Simulation summary

WMoS2Te2 in #8 by r²SCAN -> CBM effective mass 0.56 m_e
H2PbFe2As2O10 in #12 by GGA-PBE -> lattice parameter a 9.344 Å, unit-cell edge length b 6.256 Å, unit-cell edge length c 7.728 Å, crystal density 5.115 g/cm3, mean nearest-neighbor separation 1.633 Å, β (conventional cell) 115.0 ° [experiment: a = 9.066, b = 6.286, c = 7.564 Å (X-ray structure refinement, on the paper's own axes); H2PbFe2As2O10 (carminite, Cccm): density = 5.22 g/cm³]
ordered Mg0.2Zn0.8O in #8, (100) in-plane biaxial strain of -1.2% by GGA-PBE (remark: doubtful: the differences between the cells may be largely numerical noise or rounding) -> hole effective mass mh* harmonically averaged over directions 0.546 m_e
MgCl2 in #58 by PET-OMAD-S (machine-learned potential) -> volume 21.4 Å3/atom [experiment: MgCl2 (P-3m1): volume = 22.68 Å³/atom (diffraction)]
MgZn4SeTe4 in Imm2, +2.4% uniaxial strain along [001] by HSEsol -> calculated band gap Eg 1.88 eV
lanarkite-type Pb2MoO5 by LAK -> hole effective mass mh* harmonically averaged over directions 2.077 m_e
Ba2ScTaO6 in P4/mmm, -3.6% biaxial strain in the (001) plane, other dimensions held by r²SCAN -> static k value 42.0
Fe3Co3PtNi5 in #6, +1.2% uniaxial deformation along [001] by EAM (force field) -> volume 11.3 Å3/atom
Zr2TiC3 in #164 by WC -> D(E) averaged from about 0.2 eV below to about 0.2 eV above EF 0.155 states/eV per atom
MoSSe in P-6m2 by PBE+D3(BJ) -> enthalpy of formation -0.84 eV atom⁻¹
MoCrS6 in #225 by GGA-PBE -> enthalpy of formation 0.12 eV atom⁻¹
K5NaS3 in #189 by GGA-PBE -> CBM effective mass 0.32 m_e
cubic Mg2Ge by PET-OMAD-S (machine-learned potential) -> volume 21.4 Å3/atom
ordered LaI1.5Br1.5 in #174, (11-20) in-plane biaxial strain of -3% by GGA-PBEsol -> unit-cell edge length c 4.400 Å, crystal density 5.666 g/cm3, mean nearest-neighbor separation 3.125 Å, shortest I–X distance (X in the first shell) 3.224 Å, longest I bond length in the first coordination shell 4.205 Å, out-of-plane strain normal to (11-20) 3.849 %
InGaAl3P5 in #44, (010) in-plane biaxial strain of -2.4% by PET-OMat-S (machine-learned potential) -> elastic strain energy 12.57 meV atom⁻¹, average in-plane stress (tensile positive) -3.884 GPa
2H-CuInO2 in #194, (11-20) in-plane biaxial strain of -0.8% by GGA-PBEsol (remark: doubtful: the gap is so narrow that the bands may be crossed or inverted) -> calculated direct band gap 0.543 eV
zincblende InP in #216 by r²SCAN (remark: doubtful: it includes the strain energy of another functional's geometry) -> enthalpy of formation -0.39 eV atom⁻¹ [experiment: formation enthalpy = -88.7 kJ/mol (298 K)]
Lu2TaNbO8 in #71, uniaxially strained by +2.4% along [001], zero transverse strain by GGA-PBE -> calculated direct band gap 2.333 eV
Ru3Co2Al5 in #10, +1% uniaxial deformation along [100] by GGA-PBE -> lattice parameter a 6.646 Å, unit-cell edge length b 2.954 Å, unit-cell edge length c 6.573 Å, crystal density 7.155 g/cm3, mean nearest-neighbor separation 2.530 Å, shortest Al–X distance (X in the first shell) 2.504 Å
InGaNAs in #160, (0001) in-plane biaxial strain of -1% by GGA-PBE -> volume 19.4 Å3/atom
sulvanite-type Cu3TaS4 in #215 by PBE0 -> calculated direct band gap 4.192 eV
HfPdSiP in #129 by PET-OMAD-S (machine-learned potential) -> enthalpy of formation -0.78 eV atom⁻¹
2H-CuAlO2 in P63/mmc, -1.2% biaxial strain in the (0001) plane by PBE0 -> calculated band gap Eg 4.30 eV
Pb2HfZrO6 in #87 by GGA-PBEsol -> CBM effective mass 0.29 m_e